Task: estimate the r2SCAN+D4 result for InNaBr₄ (P3m1, no. 156).
Answer: lowest zone-center optical phonon frequency (negative if imaginary) 36.76 1/cm

Task: estimate the SevenNet-l3i5 (machine-learned potential) result for SnCdSi₂O₆ (C2/c, no. 15).
Answer: lowest zone-center optical phonon frequency (negative if imaginary) 58.33 1/cm

Task: estimate the PET-OMat-S (machine-learned potential) result for TaNb2P3 (Cm).
Answer: lowest zone-center optical phonon frequency (negative if imaginary) 116.0 1/cm

Task: estimate the PET-OMAD-S (machine-learned potential) result for Hf2TiMoN4 (P4mm).
Answer: lowest zone-center optical phonon frequency (negative if imaginary) -56.24 1/cm

Task: estimate the PET-MAD-S 1.6 (machine-learned potential) result for Bi₃LiNa₂S₆ (P2/m, no. 10).
Answer: lowest zone-center optical phonon frequency (negative if imaginary) -152.7 1/cm

Q: What does EAM (force field) give for Co₆WTa (P4/mmm, no. 123)?
A: The lowest zone-center optical phonon frequency (negative if imaginary) is 115.1 1/cm.

Task: estimate the rev-vdW-DF2 result for Ge3Si (P-4m2).
Answer: lowest zone-center optical phonon frequency (negative if imaginary) 82.21 1/cm

Q: What does PBE give for Li₂CS₃ (P6₃/mcm, no. 193)?
A: The lowest zone-center optical phonon frequency (negative if imaginary) is 64.08 1/cm.

Task: estimate the MACE-MPA-0 (machine-learned potential) result for Ti₂HfSr₃O₉ (Cmmm, no. 65).
Answer: lowest zone-center optical phonon frequency (negative if imaginary) -203.1 1/cm

Q: What does MACE-MPA-0 (machine-learned potential) give for Ru₂BiNaO₆ (P4mm, no. 99)?
A: The lowest zone-center optical phonon frequency (negative if imaginary) is -45.50 1/cm.

Q: What does SevenNet-0 (machine-learned potential) give for NaCdO₂ (P4/mmm, no. 123)?
A: The lowest zone-center optical phonon frequency (negative if imaginary) is 121.6 1/cm.

Task: estimate the PET-OMat-S (machine-learned potential) result for MoVNbO₈ (Cm, no. 8).
Answer: lowest zone-center optical phonon frequency (negative if imaginary) -184.6 1/cm

Q: What does PBE give for ZnMgSe₂ (P6₃mc, no. 186)?
A: The lowest zone-center optical phonon frequency (negative if imaginary) is 34.33 1/cm and the average high-frequency dielectric constant is 5.882.

Q: What does PET-OMat-S (machine-learned potential) give for a two-dimensional crystal of Sb₄S₃SeTe₂ (+4% uniaxial strain along the shortest lattice vector)?
A: The lowest zone-center optical phonon frequency (negative if imaginary) is -54.43 1/cm.

Task: estimate the r2SCAN+rVV10 result for InGaSe2 (P63mc).
Answer: lowest zone-center optical phonon frequency (negative if imaginary) 17.97 1/cm

Task: estimate the PBE+D3(BJ) result for CdI2-type MgI₂ (P3̄m1, no. 164) ([11̄00]–[112̄0] shear strain: +2.25%).
Answer: lowest zone-center optical phonon frequency (negative if imaginary) 65.76 1/cm, average high-frequency dielectric constant 4.367 and orientationally averaged refractive index in the long-wavelength limit 2.090

Q: What does SevenNet-0+D3(BJ) (machine-learned potential) give for Bi₅SbSe₆ (P3m1, no. 156)?
A: The lowest zone-center optical phonon frequency (negative if imaginary) is 18.26 1/cm.

Q: What does PET-OMat-S (machine-learned potential) give for CrNbN₂ (P6̄m2, no. 187)?
A: The lowest zone-center optical phonon frequency (negative if imaginary) is 204.2 1/cm.

Q: What does AM05 give for CdAu₂Y (Fm3̄m, no. 225)?
A: The lowest zone-center optical phonon frequency (negative if imaginary) is 80.72 1/cm.

Task: estimate the PET-OMat-S (machine-learned potential) result for Al₂PSb (R3m, no. 160) ((0001)-plane biaxial strain: +1%).
Answer: lowest zone-center optical phonon frequency (negative if imaginary) 70.81 1/cm

Task: estimate the MACE-MPA-0 (machine-learned potential) result for AlScO₃ (R32, no. 155).
Answer: lowest zone-center optical phonon frequency (negative if imaginary) 199.5 1/cm

Task: estimate the PET-OMat-S (machine-learned potential) result for CoNi₅Si₂Ge (Amm2, no. 38).
Answer: lowest zone-center optical phonon frequency (negative if imaginary) 134.2 1/cm

Task: estimate the PBEsol result for ZnHgMg₂O₄ (P4mm, no. 99).
Answer: lowest zone-center optical phonon frequency (negative if imaginary) 42.34 1/cm

Q: What does r2SCAN give for 4H-SiC (uniaxial strain ∥ [0001]: +1%)?
A: The lowest zone-center optical phonon frequency (negative if imaginary) is 199.8 1/cm, the average high-frequency dielectric constant is 6.648, the orientationally averaged refractive index in the long-wavelength limit is 2.578 and the optical anisotropy Δn (ne − no) is 0.065.
Experimentally, SiC (4-layer polytype, P63mc) has a size of the birefringence of 0.0543 (doped, at 584 nm, interference fringes in a prism). Experimentally, unstrained SiC (4H, P63mc) has an electronic permittivity of 6.78 (along c) and a refractive index of 2.6.